First-principles data

tetragonal Cs2MnCl4F2 (space group #139) / r2SCAN+U+rVV10 / net magnetic moment μ 0.00 μ_B/atom
Eu2GeS4 (space group P21/m) / r2SCAN+U, with Eu²⁺ and U = 5 eV / energy position of the first unoccupied 4f state from r²SCAN+U 10.2 eV / highest filled 4f level in r2SCAN+U 0.2 eV
tetragonal LiAgF4 (space group #140) / r2SCAN+rVV10 / reaction energy for F2 evolution 2.08 eV per molecule / first-step weight loss due to F2 release 10.0 %
monoclinic Mg2BeF6 (space group #4) / PBE / net magnetic moment μ 0.00 μ_B/atom
monoclinic LiNiRuO4 (space group #13) / r2SCAN+U (remark: the magnetic order is undecided) / maximum magnetic moment on an individual atom 1.60 Bohr magnetons / spontaneous magnetization 0.00 T / E(lowest non-FM order) − E(FM) -83 meV per magnetic atom
rhombohedral TaRe2B6 (space group #166) / r2SCAN / atomic volume 9.3 Å³/atom
Ca2FeO3Br (space group P4/nmm) / r2SCAN+U+rVV10 / net magnetic moment μ 0.00 μ_B/atom
cubic cobalt orthogermanate (space group #227) / HSE06 / computed band gap 3.03 eV [experiment: optical gap 3.16 eV (at an unstated temperature, by diffuse reflectance spectroscopy)]
tetragonal lanthanum copper oxyselenide (space group #129) / HSE06 / net magnetic moment μ 0.00 μ_B/atom
orthorhombic SrYAuTe3 (space group #63) / r2SCAN+rVV10 / formation energy from the elements -1.38 eV atom⁻¹
rhombohedral RbAgV2Se4 (space group #166) / r2SCAN / theoretical density 5.60 g/cm^3 / energy relative to competing phases 121 meV atom⁻¹ / cohesive energy per atom 3.73 eV atom⁻¹
paramelaconite (Cu4O3) / PBE / net magnetic moment μ 0.00 μ_B/atom